Measurements on unstrained KCu4S3 (P4/mmm) find a band gap of 0 eV (metallic, no gap). r²SCAN gives KCu4S3 (P4/mmm) (-2% biaxial strain in the (001) plane) a calculated Eg of 0.00 eV.

LAK predicts that Ir7Pt (Fmm2) has a DOS near EF (about ±0.2 eV) of 1.187 states/eV per atom.

GGA-PBEsol gives Ru5RhPt2 (P3m1) a DOS near EF (about ±0.2 eV) of 1.016 states/eV per atom.

PET-OMat-S+D3(BJ) (machine-learned potential) gives C4H3BrN2 (P21/c) (remark: without LO-TO splitting) an ω_max(Γ) of 3126 cm^-1.

SevenNet-0 (machine-learned potential) predicts that CoCu4In (F-43m) (+1.6% isotropic strain within the (001) plane) has a strain-induced change in total energy of 2.165 meV per atom and a direction-averaged in-plane stress σip (positive for tension) of 1.557 GPa.

PET-OMat-S (machine-learned potential) gives MnAg5 (Amm2) (remark: not the ground state) a compression modulus of 85 GPa.

MACE-MPA-0 (machine-learned potential) gives BaSrMnZn2As2O2 (I4mm) a VRH shear modulus G of 35.19 GPa, a polycrystalline Young's modulus (Hill) of 89.71 GPa, an elastic constant C11 of 116.5 GPa, an elastic constant C12 of 51.23 GPa, an elastic constant C13 of 37.67 GPa and an elastic constant C33 of 112.0 GPa.

r²SCAN predicts that Ti5WMn4 (P4/mmm) has a unit-cell edge length a of 2.971 Å, a lattice parameter c of 15.40 Å, a ρ of 7.853 g/cc, a mean nearest-neighbour (NN) spacing of 2.567 Å, a minimum first-shell coordination distance d_min of Ti of 2.515 Å and a maximum first-shell bond length around titanium of 2.971 Å.